Calculated properties

We ran GGA-PBEsol on orthorhombic InLi3O2 [Cmce, No. 64] and found that its calculated band gap is 0.0 eV.

We ran PET-OMAD-S (machine-learned potential) on orthorhombic ZrTiCu2 [Amm2, No. 38] and found that its bulk modulus is 123 GPa.

When orthorhombic Nb2WCrN4 [Amm2, No. 38] (biaxially strained by -1% in the (001) plane) is calculated with GGA-PBEsol, the volume is 10 Å³/atom.

We ran PBE+D3(BJ) on trigonal TiSn2S5Se [P3m1, No. 156] (uniaxial [0001] strain of +2.25%, laterally clamped) and found that its energy relative to the unstrained cell is 0.597 meV/atom and its uniaxial stress, positive in tension is 0.697 GPa.

When rhombohedral ZnIn2GeO6 [R-3, No. 148] is calculated with HSE06@PBE, the calculated band gap is 2.7 eV.

We ran DFT-LDA on trigonal BaCa2Sb2 [P-3m1, No. 164] (keeping the BaCa2Bi2 lattice) and found that its calculated smallest direct gap is 1.386 eV.

We ran GGA-PBEsol on YbMg2Sb2 [P-3m1] and found that its volume is 27 Å³/atom. Experiment gives it a volume of 28.24 Å³/atom (diffraction).

When tetragonal W2SO9 [P4/mmm, No. 123] is calculated with PET-MAD-S 1.6 (machine-learned potential) (remark: without LO-TO splitting), the top optical phonon is 1019 cm-1.

We ran HSE06@PBE on monoclinic CdHgS2 [Cm, No. 8] (-1% [100] uniaxial strain) and found that its calculated band gap is 1.2 eV.

We ran GGA-PBEsol on hexagonal LiO [P63/mmc, No. 194] (-0.5% [11-20] uniaxial strain) and found that its lowest optical phonon at the zone centre (negative if imaginary) is 133.3 cm⁻¹, its mean electronic relative permittivity is 3.211 and its long-wavelength refractive index (mean over directions) is 1.792.

We ran PBE+D4 on tetragonal Li4NaF5 [I4/mmm, No. 139] (shear strain of +3.38% between the [001] and [100] directions) and found that its hole mass (harmonic mean over directions) is 2.314 m_e.

When orthorhombic PtPd2Co3Si3 [Amm2, No. 38] is calculated with revTPSS, the net moment is 0.3 μB/atom.